Computed values

Formula  Space group  Case  observed  Theory  Remark  Result
La4SnSe3  I4/mmm, #139  Sb_Sn, 1 in 4  -  optB88-vdW  -  density of states within about 0.4 eV of the Fermi level 0.453 states/eV per atom
AuInTe2  I-42m, #121  -  -  MACE-MPA-0+D3(BJ) (machine-learned potential)  -  elastic constant C44 7.70 GPa; Poisson's ratio (Hill average) 0.333
AZTS  I-42m, #121  Pd_Sn, 1 in 4  -  r2SCAN meta-GGA  doubtful  net spin moment of the cell 0.442 μB; largest spin moment on one atom 0.037 μB
Al3PAs2  Cmc21, #36  -  -  TPSS  doubtful: it includes the strain energy of another functional's geometry  energy of formation -0.54 eV per atom
Mg2La3Au3Sn  Amm2, #38  (010) surface plane, 13.1 Å film  -  HISS  -  density of states within about 0.2 eV of the Fermi level 0.654 states/eV per atom
BaZnGa  P63/mmc, #194  -  -  rev-vdW-DF2  doubtful: it includes the strain energy of another functional's geometry  energy of formation -0.35 eV per atom
GaAlPSb  Cm, #8  (010) surface plane, 10.2 Å film  -  HISS  -  ionization potential 5.38 eV
Ag2CdSiTe4  I-42m, #121  (100) surface plane, 6.3 Å film  -  r2SCAN meta-GGA  -  electron affinity 3.56 eV
Ba3Ga2  -  thin film exposing the (110) face, about 12 Å thick, with Sr for the outermost Ba  -  DFT (PBEsol)  -  mean distance to the nearest neighbour 3.034 Å; height between the outermost atoms 10.21 Å; distance from a replaced site to the nearest atom of the rest of the film 3.254 Å
Ti6CoS2  P31m, #157  -  -  r2SCAN meta-GGA  -  density of states within about 0.4 eV of the Fermi level 0.679 states/eV per atom
Sc2MnS4  C2/m, #12  Fe_Mn, 1 in 4  -  r2SCAN+rVV10  doubtful: it includes the strain energy of another functional's geometry  substitution energy 1.37 eV
VMoTaO6  P-421m, #113  (100) surface plane, 9.5 Å film  -  HSE12  doubtful  calculated band gap 0.51 eV
dinickel boride  Pnma, #62  (001) surface plane, 6.2 Å film  -  DFT-LDA  doubtful: it includes the strain energy of another functional's geometry  surface energy 2.63 J/m²
La3Ni2Ge2  Immm, #71  (100) surface plane, 10.6 Å film  -  HSE06 hybrid DFT  -  calculated band gap 0.00 eV
BaAg3Te3  R-3  -  -  HISS  -  density of states within about 0.4 eV of the Fermi level 0.506 states/eV per atom
Co4FePtNi12  P-1, #2  -  -  MACE-MPA-0 (machine-learned potential)  -  volume 11.3 Å³ per atom
Sn3Si13  Cm, #8  As_Si (site 5 of 13), 1 in 26  -  MS2  doubtful: it includes the strain energy of another functional's geometry  substitution energy 0.61 eV
TiNbMo4Ru2  R-3m, #166  (10-10) surface plane, 5.1 Å film  -  DFT (PBEsol)  -  surface energy 2.61 J/m²
Au2Ag  Fddd  In substituting for Ag, 1 in 8  -  r2SCAN+rVV10  doubtful: it includes the strain energy of another functional's geometry  substitution energy -0.51 eV
Ir2CuO6  P42/mnm, #136  (100) surface plane, 8.9 Å film  -  r2SCAN meta-GGA  -  density of states within about 0.2 eV of the Fermi level 0.604 states/eV per atom
LiAg5Sc2Bi4  C2/m  -  -  DFT (PBEsol)  -  energy of mixing from Li3ScBi2 and Ag3ScBi2 in the P-3m1 structure -11.54 meV/atom
LaPtSiGe  Amm2  -  -  rev-vdW-DF2  doubtful: it includes the strain energy of another functional's geometry  energy of mixing from LaPtGe2 and LaPtSi2 in the Cmcm structure 12.86 meV/atom
triiron tetraoxide  I41/amd, #141  Si_Fe (4-fold site), 1 in 12  -  DFT-LDA  -  density of states within about 0.4 eV of the Fermi level 0.958 states/eV per atom; spin polarisation near the Fermi level -29.88 %; net spin moment of the cell 45.8 μB; largest spin moment on one atom 3.767 μB
SnPo  F-43m  (110) surface, 5.1 Å film  -  HSE06 hybrid DFT  -  calculated band gap 1.41 eV
YRhPtSi2  I-4m2, #119  Si_Rh^0, 25-atom cell  -  HSE06 hybrid DFT  -  density of states within about 0.4 eV of the Fermi level 0.354 states/eV per atom
RhPdGa  I4mm  neutral Pd-on-Ga antisite, 27-atom cell, from the pure elements  -  r2SCAN+SOC  -  defect formation energy 1.80 eV
Ti2WAl  P4/mmm  Zn substituting for Al, 1 in 8  -  vdW-DF3-opt1  -  density of states within about 0.4 eV of the Fermi level 0.711 states/eV per atom
Mn2O3  Ia-3  -  Mn2O3 (Ia-3): band gap 1.4 eV (film, optical absorptance)  r2SCAN meta-GGA  -  calculated widest gap near the Fermi level 0.480 eV; calculated gap between filled and empty levels 0.000 eV
MnC2O6  R-3, #148  freestanding sheet, 2 layers  -  r2SCAN meta-GGA  doubtful  mean electron mass 4.57 electron masses
Ti7C2N5  C2/m, #12  -  -  MS2  -  density of states within about 0.4 eV of the Fermi level 0.364 states/eV per atom
tetragonal VIr  -  -  -  DFT (PBEsol)  -  density of states within about 0.4 eV of the Fermi level 1.071 states/eV per atom
CoPtNi2  P4mm, #99  (110) surface plane, 7.4 Å film  -  HSE06 hybrid DFT  -  density of states within about 0.2 eV of the Fermi level 0.255 states/eV per atom; spin polarisation near the Fermi level -9.13 %; largest spin moment on one atom 2.241 μB